Simulation summary

A neutral As vacancy (site 3 of 3) in In6N2As3Sb in P3m1 (36-atom cell, from the pure elements) was studied in MACE-MPA-0 (machine-learned potential), where its defect formation energy equals 1.5 eV.
B2 FeCo in #221 was studied in optB88-vdW, where its elastic Debye temperature equals 458.5 K.
Within DFT (LDA), Ag2S in Pn-3m is found to have a volume of 25 Å³ per atom. When Ag2S (P21/c) is measured, the volume is 18.93 Å³/atom (diffraction).
The (110) surface of YVO4 in I41/amd (5.0 Å film) was studied in PET-MAD-S 1.6 (machine-learned potential), where its surface energy equals 0.9 J/m².
Within DFT (r2SCAN), monoclinic Al4NPAs2 in #8 is found to have a lattice constant a of 13.78 Å, a lattice constant b of 3.755 Å and a lattice constant c of 6.469 Å.
A sheet of TiSSe was studied in DFT (LDA), where its work function equals 5.7 eV.
Ge incorporated on the Ga sublattice (Ge_Ga) in rhombohedral In2GaAlAs4 in #160 (sublattice concentration 1/4) was studied in DFT-PBEsol, where its lattice constant a equals 4.177 Å, its lattice constant c equals 40.82 Å, its mean distance from the doped site to its 4 nearest neighbours equals 2.532 Å and its change in volume per atom equals 0.790 %.
Within DFT-PBEsol, Ag3Li2Cd in P-3m1 is found to have a volume of 16 Å³ per atom.
Within DFT-PBE, a neutral C interstitial in In3Te4 in Fd-3m (28-atom cell, In-rich) (remark: doubtful: it includes the strain energy of another functional's geometry) is found to have a defect formation energy of 3.0 eV.
orthorhombic Na4SeSO8 in #22 was studied in MACE-MPA-0 (machine-learned potential), where its shear modulus (Hill average) equals 20.18 GPa, its Young's modulus (Hill average) equals 51.50 GPa, its highest zone-centre vibration of the computed cell equals 1017 cm⁻¹, its energy of mixing from Na2SeO4 and Na2SO4 in the Fddd structure equals 6.323 meV/atom, its Poisson's ratio (Hill average) equals 0.276 and its longitudinal speed of sound in a polycrystal equals 4.831 km/s.
The (11-20) surface of InAlN2 in R-3m (6.2 Å film) was studied in DFT (LDA), where its work function equals 5.0 eV.
Within DFT-PBEsol, a neutral Ge vacancy (site 7 of 9) in SnGe9 in R3m (30-atom cell, Sn-rich) is found to have a defect formation energy of 2.3 eV.
Within PET-OMat-S (machine-learned potential), the (11-20) surface of SnCSi6 in R3m (7.5 Å film) is found to have a surface energy of 0.9 J/m².
Within DFT (r2SCAN), a neutral H interstitial in willemite-II Si3N4 in I-43d (28-atom cell, from the pure elements) is found to have a defect formation energy of 3.8 eV.
A (010) slab of monoclinic ordered Ge0.5Si0.5O2 in #14 (6.5 Å slab) was studied in HSE06@PBE, where its electron affinity equals 5.0 eV.
Within DFT-PBEsol, a neutral Si vacancy defect (Vac_Si) (next to 4 Si) in rhombohedral ordered Sn0.25Si0.75 in #166 (cell size N_atoms = 32) is found to have a density of states within about 0.4 eV of the Fermi level of 0.181 states/eV per atom.